{"compound": "PtTe2", "space_group": "P-3m1", "method": "PBEsol", "density of states within about 0.2 eV of the Fermi level [states/eV per atom]": 0.430}
{"compound": "La2WS6", "space_group": "R-3", "system": "at 3 GPa", "method": "PBE", "change in volume [%]": -4.949}
{"compound": "W2Sn2S5Te3", "space_group": "P3m1", "system": "+1% biaxial strain in the (0001) plane", "method": "r²SCAN+D3(BJ)", "calculated band gap [eV]": 0.00}
{"compound": "In2GaAlO6", "space_group": "P-6m2", "method": "LDA", "hole mass (harmonic mean over directions) [m_e]": 1.808}
{"compound": "ZrSnS4", "space_group": "Cmmm", "method": "PBE", "density of states within about 0.2 eV of the Fermi level [states/eV per atom]": 0.122}
{"compound": "MnCoPtPd", "space_group": "No. 47", "method": "PBE", "density of states within about 0.2 eV of the Fermi level [states/eV per atom]": 1.123, "mean Fermi velocity [10⁵ m/s]": 2.901, "spin polarisation near the Fermi level [%]": -32.51, "largest spin moment on one atom [μB]": 3.470}
{"compound": "Ba3RhTaO7", "space_group": "No. 107", "method": "MACE-MPA-0 (machine-learned potential)", "remark": "without LO-TO splitting", "highest zone-center phonon [cm⁻¹]": 619}
{"compound": "Cu3AsSe4", "space_group": "I-42m", "system": "-1% biaxial strain in the (001) plane", "method": "PET-OMat-S (machine-learned potential)", "volume [Å³ per atom]": 21.9}
{"compound": "GaAl5P6", "space_group": "No. 25", "system": "lattice fixed to that of GaAl5As6", "method": "PBEsol", "calculated smallest direct gap [eV]": 1.633}
{"compound": "In2GaN3", "space_group": "No. 119", "method": "r2SCAN", "volume [Å³ per atom]": 14.1}
{"compound": "Cs2HgInBr6", "space_group": "No. 123", "method": "optB88-vdW", "formation energy [eV per atom]": -1.69}
{"compound": "B2 AuMg", "system": "+2.4% [001] uniaxial strain", "method": "EAM (force field)", "volume [Å³ per atom]": 19.0, "observed": "unstrained AuMg (Pm-3m): volume 17.48 Å³/atom (diffraction)"}
{"compound": "zincblende ZnSe", "space_group": "No. 216", "method": "PBEsol", "volume [Å³ per atom]": 22.4, "observed": "volume 22.76 Å³/atom (diffraction)"}
{"compound": "α-PbSnF4", "space_group": "P4/nmm", "method": "HSE06", "calculated band gap [eV]": 4.25, "observed": "PbSnF4 (fluorite, Fm-3m): band gap 3.5 eV (quenched to room temperature)"}
{"compound": "RhCo", "space_group": "P-6m2", "method": "AM05", "magnetic moment [μB per atom]": 1.15}
{"compound": "Ba2ZrTiO6", "space_group": "No. 123", "system": "initialized in orthorhombic Pmm2", "method": "r2SCAN", "calculated smallest direct gap [eV]": 2.709}
{"compound": "Fe4CoPdNi2", "space_group": "No. 38", "method": "PBEsol", "formation energy [eV per atom]": 0.04}
{"compound": "perovskite TlMnF3", "system": "lattice fixed to that of KMnF3", "method": "PBEsol0", "magnetic moment [μB per atom]": 1.00}
{"compound": "KO3Br", "space_group": "No. 160", "system": "+1.6% [1-100] uniaxial strain", "method": "PBE", "energy relative to the unstrained cell [meV/atom]": 0.295, "uniaxial stress, positive in tension [GPa]": 0.428}
{"compound": "CdZnSeTe", "space_group": "No. 160", "method": "HSE06@PBE", "calculated band gap [eV]": 1.38}
{"compound": "Cu3Zn3OS5", "space_group": "P3m1", "method": "PBE+D3(BJ)", "lattice constant a [Å]": 3.718, "lattice constant c [Å]": 17.45, "density [g/cm³]": 4.473, "mean distance to the nearest neighbour [Å]": 2.141, "shortest distance from S to its first shell of neighbours [Å]": 1.655, "longest distance from S to its first shell of neighbours [Å]": 2.365}
{"compound": "GaS", "space_group": "P63mc", "method": "optB88-vdW", "hole mass (harmonic mean over directions) [m_e]": 0.388}
{"compound": "Sc3InAlN5", "space_group": "No. 160", "method": "PBE", "electron effective mass [electron masses]": 0.48}
{"compound": "Cr2CoB", "space_group": "No. 82", "method": "PBE", "formation energy [eV per atom]": -0.23}
{"compound": "Te", "space_group": "Pm-3m", "method": "SevenNet-0 (machine-learned potential)", "shear modulus (Hill average) [GPa]": 6.41, "Young's modulus (Hill average) [GPa]": 18.41, "energy relative to the P3221 structure [meV/atom]": 0.00, "Poisson's ratio (Hill average)": 0.437, "longitudinal speed of sound in a polycrystal [km/s]": 2.983, "transverse speed of sound in a polycrystal [km/s]": 0.995, "observed": "Te (A8, P3121): shear modulus 16.7 GPa; Te (P3121): Young's modulus 42.66 GPa, longitudinal speed of sound 2610 m/s; Te (P3221): transverse speed of sound 1.41 km/s (polycrystal, 98% dense, ultrasonic pulse-echo); Te (hexagonal, P3121): Poisson's ratio 0.33"}
{"compound": "NbN", "space_group": "No. 186", "method": "PBE", "remark": "doubtful: it includes the strain energy of another functional's geometry", "energy relative to the rocksalt structure [meV/atom]": 201.9}
{"compound": "Sr2HfGeO6", "space_group": "No. 225", "system": "lattice fixed to that of Sr2HfSnO6", "method": "r2SCAN", "mean distance to the nearest neighbour [Å]": 2.169, "mean distance from the Ge site to its 6 nearest neighbours [Å]": 1.971}
{"compound": "CsLiNb2Se6", "space_group": "No. 155", "method": "PBEsol", "density [g/cm³]": 5.457, "mean distance to the nearest neighbour [Å]": 2.622, "lattice constant a [Å]": 6.998, "lattice constant c [Å]": 17.21, "mean distance from the Se site to its 2 nearest neighbours [Å]": 2.557}
{"compound": "SnSi5C6", "space_group": "No. 156", "method": "PET-OMat-S (machine-learned potential)", "remark": "without LO-TO splitting", "highest zone-center phonon [cm⁻¹]": 921}
{"compound": "TaAl", "space_group": "No. 123", "system": "-1% [001] uniaxial strain", "method": "PBEsol", "mean transverse strain [%]": 0.291}
{"compound": "CoPd2NiGe4", "space_group": "No. 6", "method": "LDA", "remark": "without LO-TO splitting", "highest zone-center phonon [cm⁻¹]": 289}
{"compound": "PtPd2CoSi4", "space_group": "No. 6", "method": "LDA", "remark": "doubtful: it includes the strain energy of another functional's geometry", "formation energy [eV per atom]": -0.67}